| crystal | space group | theory | remark | ΔHf [eV/atom] | expt. |
|---|---|---|---|---|---|
| Na₂B₂ZrO₆ | R-3m | r²SCAN | - | -2.82 | - |
| InScGaB₂N₅ | Cm | r2SCAN+D3(BJ) | - | -0.69 | - |
| AlPSiS | P3m1 | r2SCAN+D3(BJ) | - | -0.62 | - |
| Au₂SnGeBr₆ | R-3 | WC | doubtful: it includes the strain energy of another functional's geometry | -0.40 | - |
| A15 Nb₃Si | - | optB88-vdW | - | -0.29 | - |
| rocksalt NaBr | - | MS2 | doubtful: it includes the strain energy of another functional's geometry | -1.73 | formation enthalpy -361 kJ/mol, or -1.871 eV/atom (compiled standard enthalpy) |
| NiV2Te4 | C2/m | r2SCAN+rVV10 | doubtful: it includes the strain energy of another functional's geometry | -0.30 | - |
| Sr₂Al₂Si₂P₃N₃ | P1 | r²SCAN | - | -1.01 | - |
| CaZrIr₂ | P4/mmm | HSE06 | doubtful: it includes the strain energy of another functional's geometry | -0.72 | - |
| ReNb2S2Se4 | P3m1 | r²SCAN | doubtful: it includes the strain energy of another functional's geometry | -0.69 | - |
| Hf₆NbCr₂In₃ | Cmmm | r2SCAN+rVV10 | - | -0.09 | - |
| NbIr₂Ga | I4/mmm | r²SCAN | - | -0.61 | - |
| Hf3TaP4 | P3m1 | TM | - | -1.19 | - |
| ZrSe | P6₃mc | PBEsol | - | -0.87 | - |
| AgPSe | Pnma | PBEsol | - | -0.03 | - |
| K₃TaS₄ | P-43m | PET-MAD-S 1.6 (machine-learned potential) | - | -1.44 | - |
| Ag₂ZnBr₄ | I-4 | LDA | - | -0.79 | - |
| YPdAg₄ | F-43m | HSE06 | - | -0.26 | - |
| Li2BaSbP | I4mm | PBEsol | - | -0.80 | - |
| Mo₃N | P6₃22 | PET-OMat-S (machine-learned potential) | - | -0.25 | - |
| orthorhombic Bi₂S₃ | - | r2SCAN+D3(BJ)-ATM | - | -0.51 | formation enthalpy -143.1 kJ/mol (orthorhombic, 298 K) |
| InAl₅As₆ | C222 | LDA | - | -0.42 | - |
| CaIrRh | Imma | optB88-vdW | doubtful: it includes the strain energy of another functional's geometry | -0.55 | - |
| LuPt₂Al₃ | P6/mmm | PBEsol | - | -0.96 | - |